Volume, by material and method

Cs5AgTi6Se27 (P31c). Calculations give 28.58 Å³/atom with r2SCAN+rVV10. Measurements give 28.50 Å³/atom (153 K, diffraction).

Rb2S3 (Cmc21). Calculations give 29.4 Å³/atom with SevenNet-l3i5+D3(BJ) (machine-learned potential), 29.21 Å³/atom with PET-OMAD-S (machine-learned potential), 30.57 Å³/atom with PET-MAD-S 1.6 (machine-learned potential), 32.12 Å³/atom with GGA-PBE, 30.67 Å³/atom with r²SCAN, 29.46 Å³/atom with r2SCAN+rVV10, 32.12 Å³/atom with PET-OMat-S (machine-learned potential) and 29.21 Å³/atom with GGA-PBEsol. In the lab it is 30.28 Å³/atom (diffraction).

AgGa(IO3)4 (P-1). Calculations give 14.12 Å³/atom with r2SCAN+rVV10. Experiment gives 14.57 Å³/atom (298 K, diffraction).

BiCuPtS3 (P212121). Calculations give 19.59 Å³/atom with GGA-PBEsol, 19.84 Å³/atom with r2SCAN+rVV10, 20.68 Å³/atom with PET-OMat-S (machine-learned potential), 20.22 Å³/atom with r²SCAN and 20.55 Å³/atom with HSE. Measurements give 20.32 Å³/atom (diffraction).